First-principles data

When TiSi2GeO8 (P-1) is calculated with GW (G0W0 from PBE), the theoretical min. direct gap is 3.844 eV.
We ran PBE on LiSrP (P-62m) and found that its directional harmonic mean hole mass ⟨1/mh*⟩⁻¹ is 0.292 mₑ.
When ordered Sn₁.₅Ge₀.₅SiN₄ (Pm) is calculated with PBEsol, the volume per atom is 13 Å^3/atom.
We ran r2SCAN on ordered Cd₀.₂₅Zn₀.₇₅Se₀.₇₅Te₀.₂₅ (Cm) (-2.4% uniaxial strain parallel to [010]) and found that its theoretical min. direct gap is 0.746 eV.
We ran PBE on CuAu-ordered Ga₀.₅Al₀.₅As (P4̄m2) ((001) biaxial strain, ε = -1%) and found that its directional harmonic mean hole mass ⟨1/mh*⟩⁻¹ is 0.140 mₑ, its E_strain is 1.665 meV per atom and its average in-plane normal stress (+ tensile, − compressive) is -1.107 GPa.
We ran PBE on Y3Ni4In4 (Immm) and found that its theoretical band gap on the k-point mesh, which may exceed the true gap (0 if below 0.1 eV) is 0.00 eV.
When CdTiSb₂ (P3m1) is calculated with PBE, the volume per atom is 29 Å^3/atom.
When a freestanding sheet of Mg₂SnSe₆O is calculated with HSE06, the theoretical min. direct gap is 2.477 eV.
We ran PET-OMat-S (machine-learned potential) on ordered Mg₀.₅Zn₀.₅O (P3m1) ((0001) biaxial strain, ε = +1%) and found that its volume per atom is 12 Å^3/atom.
We ran PBE+D3(BJ) on CdI2-type SnSe₂ ((0001) biaxial strain, ε = -0.5%) and found that its volume per atom is 25 Å^3/atom. Experimentally, unstrained SnSe2 (P-3m1) has a volume of 25.64 Å³/atom (diffraction).
When ordered SnS₁.₂₅Se₀.₇₅ (Cm) ((001) biaxial strain, ε = -1%) is calculated with PBE0@PBE, the theoretical min. direct gap is 1.876 eV. In experiments on unstrained SnS1.25Se0.75 (alloy, P-3m1), the optical gap is 1.71 eV (300 K, piezoreflectance).
When Ga3Al3P4As2 (Pmm2) is calculated with GFN1-xTB (tight binding), the frequency of the lowest Γ-point optical mode (negative values denote imaginary frequencies) is 52.16 cm^-1.
When a freestanding sheet of CoBr₂ is calculated with HSE06, the theoretical E_gap is 3.2 eV.
When ordered MnSn₀.₅Si₀.₅ (P6̄m2) is calculated with PET-OMat-S (machine-learned potential), the formation enthalpy is -0.1 eV per atom.
When CoCuAl2 (Cmme) (-1.5% biaxial strain in the (001) plane) is calculated with PBE (remark: doubtful), the average in-plane normal stress (+ tensile, − compressive) is -5.552 GPa.
When Bi₂Sb₄Te₉ (P3̄m1) (biaxially strained by -4.5% in the (0001) plane, cell otherwise fixed) is calculated with r2SCAN+D3(BJ), the mean nearest-neighbor separation is 3.002 Å, the shortest Te–neighbor distance in the first coordination shell is 2.953 Å and the distance from tellurium to the furthest atom in its first coordination sphere is 3.182 Å.
We ran MACE-MPA-0+D3(BJ) (machine-learned potential) on ordered Hg₀.₅Zn₀.₅Se (P6₃mc) (remark: without LO-TO splitting) and found that its maximum zone-center phonon frequency (no LO-TO splitting) is 222 cm^-1.
We ran PBEsol on ordered In₀.₅Ga₀.₅Se (P4/mmm) and found that its average DOS within approximately ±0.2 eV of the Fermi level is 0.388 states/eV per atom.
When ordered K₀.₅Li₀.₅HTe (Pm) (-0.8% uniaxial strain parallel to [001]) is calculated with optB88-vdW, the average electron effective mass is 0.52 mₑ.
We ran LAK on Fe7Co (Im-3m) and found that its average DOS within approximately ±0.2 eV of the Fermi level is 0.710 states/eV per atom, its spin polarization near the Fermi level is -69.68 % and its maximum atom-resolved spin moment is 2.943 μB.
When Ni₃ZnMn₄O₁₂ (R3̄) is calculated with PBE+U, the volume per atom is 10 Å^3/atom.
When Ge₂InSbTe₅ (R3m) (at the lattice parameters of Ge₂BiSbTe₅) is calculated with rev-vdW-DF2 (remark: doubtful), the average DOS within approximately ±0.2 eV of the Fermi level is 0.287 states/eV per atom.
When Al2PAs (R3m) (+4.5% biaxial strain in the (0001) plane) is calculated with PBEsol, the frequency of the lowest Γ-point optical mode (negative values denote imaginary frequencies) is 88.80 cm^-1.
When Ti₂VSnSe₈ (P3̄m1) is calculated with PBE+D3(BJ), the volume per atom is 22 Å^3/atom.
We ran r2SCAN on ZrCo₆Ge₆ (P6/mmm) ((112̄0) biaxial strain, ε = +0.8%) and found that its average DOS within approximately ±0.4 eV of the Fermi level is 0.576 states/eV per atom.
We ran PBEsol on ordered Cd₀.₅Zn₀.₅Te (P3m1) and found that its directional harmonic mean hole mass ⟨1/mh*⟩⁻¹ is 0.214 mₑ.
We ran LAK on K₂CdSiSe₄ (I4̄) (remark: doubtful) and found that its directional harmonic mean hole mass ⟨1/mh*⟩⁻¹ is 1.991 mₑ.
When Sc₂AlN₃ (C2/m) (-4.5% uniaxial strain parallel to [100]) is calculated with PET-MAD-S 1.6+D3(BJ) (machine-learned potential), the volume per atom is 10 Å^3/atom.
When ordered Ge₁.₅Si₀.₅C (P3m1) (at 2 GPa) is calculated with GFN1-xTB (tight binding), the average DOS within approximately ±0.2 eV of the Fermi level is 0.406 states/eV per atom.
When ordered Al₀.₆₂₅Ga₀.₃₇₅N (P4̄) ((100) biaxial strain, ε = -1.2%) is calculated with PBE, the E_strain is 2.799 meV per atom and the average in-plane normal stress (+ tensile, − compressive) is -3.342 GPa.
When Ag₂CuO₂ (R3̄m) is calculated with PET-OMat-S (machine-learned potential), the elastic modulus C44 is 8.53 GPa, the Voigt-Reuss-Hill Poisson ratio ν_VRH is 0.415, the longitudinal sound velocity vl (polycrystalline) is 4.259 km/s, the polycrystalline transverse sound velocity is 1.625 km/s and the elastic-constant Debye temperature TD is 236.7 K.
When La₄FeCuO₈ (Cmmm) (biaxially strained by +1.6% in the (010) plane, cell otherwise fixed) is calculated with PBEsol, the mean nearest-neighbor separation is 2.187 Å, the shortest Fe–neighbor distance in the first coordination shell is 1.898 Å and the distance from iron to the furthest atom in its first coordination sphere is 1.898 Å.